Computed values

formula & symmetry & case & theory & remark & result & experiment \\
\hline
CsCl-type thallium(I) iodide & - & - & PBEsol & doubtful & harmonic mean of the directional hole effective masses 0.501 m0 & - \\
rhombohedral AlInO$_{3}$ & R3c & pressure: 15 GPa & HSE06@PBE & - & computed band gap 4.12 eV & - \\
Ag3Cu2NiSn2 & Pmm2 & -2.25% biaxial strain in the (001) plane & r²SCAN & - & volume 16.1 Å³/atom & - \\
Pt3NiTe4 & R3m & - & LDA & - & volume 21.5 Å³/atom & - \\
orthorhombic MoN$_{2}$Ti$_{3}$ & Imm2 & - & PET-OMAD-S (machine-learned potential) & - & formation energy from the elements -1.25 eV atom⁻¹ & - \\
trigonal selenium & P3$_{1}$21 & +4.5% (0001) biaxial strain & HSE06@PBE & - & computed E$_{g}$^dir 1.622 eV & unstrained Se (P3221): smallest direct gap 1.95 eV (at an unstated temperature) \\
orthorhombic O$_{6}$Si$_{2}$Ti & C222 & P2 configuration, 67% heteroatomic pairs & AM05+U & doubtful: it includes the strain energy of another functional's geometry & energy per atom referenced to the C222-ordered phase with 67% unlike pairs 0.009 meV/atom & - \\
trigonal AsCe$_{2}$N & P3m1 & - & PET-OMat-S (machine-learned potential) & - & volume 26.2 Å³/atom & - \\
orthorhombic magnesium thioaluminate & Pnma & - & HSE06@PBE & - & computed E$_{g}$^dir 4.060 eV & optical gap 4.33 eV (at 13 K, by optical absorption, on a single crystal) \\
cubic HfO$_{6}$Pb$_{2}$Zr & Fm-3m & - & PBE & - & density ρ 8.933 g/cm^3; average nearest-neighbor distance ⟨d$_{NN}$⟩ 2.252 Å; unit-cell parameter a 8.340 Å; ⟨d⟩ from the Hf site to its 6 NNs 2.075 Å & - \\
tetragonal manganese chromite & I4$_{1}$md & - & PET-OMat-S (machine-learned potential) & doubtful & Voigt–Reuss–Hill shear modulus 67.40 GPa; Young's modulus (Voigt–Reuss–Hill average) 177.7 GPa; ν$_{VRH}$ 0.318; polycrystalline longitudinal sound velocity 7.373 km s⁻¹; S-wave velocity of the polycrystalline material 3.809 km s⁻¹; Debye temperature (elastic) 564.4 K & - \\
orthorhombic MnMo & Cmmm & - & MACE-MPA-0 (machine-learned potential) & - & formation energy from the elements 0.09 eV atom⁻¹ & - \\
triclinic AuIn$_{2}$Sb$_{2}$ & P-1 & -1.5% (001) biaxial strain & PET-OMAD-S (machine-learned potential) & - & volume 24.3 Å³/atom & - \\
monoclinic CrF$_{2}$O$_{2}$Sb & C2/c & - & PBE+U & - & formation energy from the elements -2.45 eV atom⁻¹ & - \\
NbMo & Cmmm & - & PBEsol & - & volume 16.3 Å³/atom & - \\
alpha-sodium metaaluminate & R-3m & - & r2SCAN+D4 & - & formation energy from the elements -2.82 eV atom⁻¹ & NaAlO2 (Pna21): formation enthalpy -1133 kJ/mol, or -2.936 eV/atom (298 K) \\